Simulation summary

CuPt-ordered In$_{0.5}$Ga$_{0.5}$Sb (#160) by PET-OMat-S (machine-learned potential) → average volume per atom 33.3 A^3/atom
rhombohedral P by r²SCAN+rVV10 → average volume per atom 15.8 A^3/atom; vs measured: P (Cmce): volume 19.03 Å³/atom (293 K, diffraction)
Li2AgF5 (Cmcm) by PET-MAD-S 1.6 (machine-learned potential) → average volume per atom 13.2 A^3/atom
rutile TiO$_{2}$ by MACE-MPA-0 (machine-learned potential) → average volume per atom 10.7 A^3/atom; vs measured: volume 10.38 Å³/atom (diffraction)
Na2Bi2S3O (Imm2) by DFT (r2SCAN) → average volume per atom 21.6 A^3/atom
ordered Sc$_{0.5}$Al$_{0.5}$N (#123) by MACE-MPA-0+D3(BJ) (machine-learned potential) → average volume per atom 10.0 A^3/atom
ordered TiGe$_{0.5}$Si$_{0.5}$O$_{4}$ (#5) by MACE-MPA-0 (machine-learned potential) → average volume per atom 20.0 A^3/atom
beta-Zn2P2O7 (C2/m) by MACE-MPA-0+D3(BJ) (machine-learned potential) → average volume per atom 10.9 A^3/atom; vs measured: Zn2P2O7 (C2/c): volume 11.02 Å³/atom (350 K, diffraction)
ordered Ga$_{0.5}$Al$_{0.125}$In$_{0.375}$N (#166) by PET-OMat-S+D3(BJ) (machine-learned potential) → average volume per atom 10.6 A^3/atom
NaLiPNbS$_{6}$ (#146) by DFT (PBE) → average volume per atom 24.4 A^3/atom
ordered Al$_{0.75}$In$_{0.25}$As (#215) by MACE-MPA-0 (machine-learned potential) → average volume per atom 24.8 A^3/atom
Ga2Al3Sb5 (R3m) by SevenNet-0 (machine-learned potential) → average volume per atom 30.2 A^3/atom